Computed values

DFT-PBEsol run on ordered Sn0.5Si0.5O2 (I41md, no. 109) finished: V/N = 10.0 Å³/atom
DFT-PBEsol run on BaSrLiReO6 (F-43m, no. 216) finished: enthalpy of formation = -2.44 eV atom⁻¹
DFT-PBE run on RbGa3 (F222, no. 22) finished: lattice parameter along the a axis = 9.090 Å, b lattice parameter = 9.097 Å, lattice parameter c = 15.25 Å
PBEsol+U run on Sb2FeGaO6 (R3, no. 146), Ge atom occupying a Sb lattice site (site 2 of 2), 1 out of 6 (remark: doubtful: the moment doesn't fit the electron count, so bands are partly filled on this k-mesh) finished: cell spin magnetic moment = 15.88 μB, maximum local spin moment = 4.184 μB
hybrid DFT (HSE06) run on CaMgSi(0 0 1) surface (Pnma, no. 62), 8.2 Å thick layer finished: calculated VBM–CBM gap = 0.51 eV [expt.: bulk CaMgSi (Pnma): band gap = 0.26 eV (photoemission)]
DFT-PBE run on Ta2NbC3 (Immm, no. 71) finished: lattice parameter along the a axis = 3.168 Å, b lattice parameter = 4.481 Å, lattice parameter c = 9.505 Å
MACE-MPA-0 (machine-learned potential) run on CdMnTe2 (P3m1, no. 156) (remark: not the ground state) finished: c44 = 10.87 GPa, VRH Poisson's ratio = 0.353, polycrystalline longitudinal sound velocity = 3.360 km s⁻¹, isotropic aggregate V_S = 1.600 km s⁻¹, Debye temperature from elastic constants = 163.7 K
optB86b-vdW run on Al5GaSe6, sheet (remark: doubtful) finished: ionization potential (IP) = 5.82 eV
DFT-PBE run on Zn9Te8Cl (Cm, no. 8), pair in the close arrangement (remark: doubtful: it includes the strain energy of another functional's geometry) finished: E(pair) − E(isolated defects) = -1.586 eV
DFT-PBEsol run on TaPO5 (P4/nmm), (100) surface, 9.7 Å film finished: ⟨d_NN⟩ = 1.632 Å, slab thickness d between the centres of the outermost atoms = 9.155 Å, minimum distance between any two atoms = 1.471 Å
hybrid DFT (HSE06) run on 2H-GaS, -2.25% biaxial strain in the (0001) plane finished: calculated largest spacing between adjacent energy levels near the Fermi level = 2.456 eV, calculated E_gap (HOMO-LUMO) = 2.456 eV [expt.: unstrained GaS (P63/mmc): band gap = 2.5 eV]
DFT-PBEsol run on Fe4Ni(0 1 0) surface (Fmmm, no. 69), 7.8 Å thick layer finished: work function φ = 4.93 eV